DFT results

Zr2PtSi2 (P4/mbm) by DFT (LDA) → electronic density of states near the Fermi level (within about 0.2 eV) 0.488 states/eV per atom
ScY₃Ge₄ (Cm) by DFT (r2SCAN) → ρ 5.715 g cm⁻³, avg. NN distance rNN 2.785 Å, unit cell dimension a 8.458 Å, b-axis lattice constant 7.822 Å, lattice parameter c 5.698 Å, interaxial angle β in the conventional cell 111.8 deg
ZnLiAsO₄ (I4̄) by DFT (r2SCAN) → calculated electronic band gap 3.79 eV
1T-palladium diselenide by r²SCAN+D3(BJ) → electronic density of states near the Fermi level (within about 0.2 eV) 0.378 states/eV per atom, Fermi velocity averaged over the Fermi surface 5.370 10⁵ m/s
La₂SrS₂H₄ (I4/mmm) by DFT (PBEsol) → C13 39.09 GPa, C33 87.13 GPa, C44 43.97 GPa, Hill-averaged Poisson ratio 0.229, vL (polycrystal) 5.176 km s⁻¹, transverse elastic wave velocity in the polycrystal 3.071 km s⁻¹
TiBaN₂ (P4/nmm) by PBEsol on HSE06 bands + spin-orbit coupling → isotropic average of the electron mobility at room temperature 125.4 cm2/V·s, basal-plane electron mobility at room temperature 188.1 cm2/V·s, hole mobility at room temperature averaged over x, y and z 20.79 cm2/V·s, basal-plane μp at room temperature 31.12 cm2/V·s, out-of-plane (c-axis) hole mobility at room temperature 0.114 cm2/V·s
CuIr₂Pt (P4/mmm) by DFT (r2SCAN) → ρ 19.25 g cm⁻³, avg. NN distance rNN 2.657 Å, unit cell dimension a 2.731 Å, lattice parameter c 7.436 Å, Pt-site bond length averaged over the 12 nearest neighbours 2.730 Å
Ag₄KNBr₂ (R3̄m) by DFT (PBEsol) → electronic density of states near the Fermi level (within about 0.4 eV) 0.178 states/eV per atom
Rh₃YLa₂C₆ (C2) by DFT (PBEsol) (remark: doubtful: it relaxed to a cell whose proportions differ from the given one's by over 8%) → calculated electronic band gap 0.00 eV
Ni₂PdCo (R3m), (0001)-plane biaxial strain: -1.2% by DFT (r2SCAN) → calculated electronic band gap 0.00 eV
ZnHg₂Se₃ (Cm) by DFT (PBEsol) → calculated electronic band gap 0.00 eV
L12 Mn₃Ge by CHGNet 0.3.0 (machine-learned potential) → lowest ω_opt(Γ) (< 0 if imaginary) -88.33 cm⁻¹
chalcopyrite MgSiP2 (I-42d), at 1 GPa by DFT (PBEsol) → mean atomic volume 20.4 Å³ per atom; vs experiment: MgSiP2 (I-42d) at ambient pressure: volume 20.65 Å³/atom (diffraction)
Al₃GaN₄ (P3m1), +1.5% [0001] uniaxial strain, lateral dimensions fixed by PBEsol+D3 → calculated electronic band gap 3.27 eV; vs experiment: Al0.75Ga0.25N (alloy, wurtzite, P63mc): band gap 5.25 eV (film, 300 K, deep-UV photoluminescence)
AgBrCl (P2/m) by rVV10 → mean atomic volume 26.3 Å³ per atom
Ta₃Sb₂ (R3̄m) by hybrid DFT (HSE06) (remark: without LO-TO splitting) → highest-frequency Γ mode without LO–TO splitting 212 cm⁻¹
Si₂CGe (P3m1), (0001)-plane biaxial strain: +0.8% by hybrid DFT (HSE06) → calculated electronic band gap 0.00 eV
VInCaF₆ (P312), uniaxial strain ∥ [0001]: -2.25% by DFT (PBEsol) (remark: doubtful: the cell isn't fully relaxed; without LO-TO splitting) → highest-frequency Γ mode without LO–TO splitting 492 cm⁻¹
Cr3WSb8 (P422), -2.4% biaxial strain in the (110) plane by r²SCAN+rVV10 → electronic density of states near the Fermi level (within about 0.4 eV) 0.502 states/eV per atom, spin polarization near the Fermi level 23.01 %, largest on-site spin moment 3.667 μB, strain energy 12.56 meV/atom, mean in-plane stress σ∥ (positive = tensile) -4.037 GPa
Al₂GaIn₂Sb₅ (R3m), pressure: 2 GPa by DFT (r2SCAN) → calculated electronic band gap 0.32 eV
HgZnNi₂Pt₈ (I4/mmm) by vdW-DF2 → electronic density of states near the Fermi level (within about 0.4 eV) 1.082 states/eV per atom, spin polarization near the Fermi level -21.16 %, largest on-site spin moment 0.845 μB
K₄Na₂AsBi (P6̄m2) by SevenNet-l3i5 (machine-learned potential) → bulk modulus 13 GPa
La2Pd2GeAs (P-6m2), at 1 GPa by DFT (PBEsol) → lowest ω_opt(Γ) (< 0 if imaginary) 11.32 cm⁻¹
GaInCu₂Te₄ (I4̄2m) by hybrid DFT (HSE06) → calculated lowest direct bandgap 0.807 eV; vs experiment: GaInCu2Te4 (alloy, I-42d): band gap 1.27 eV (film, optical absorption)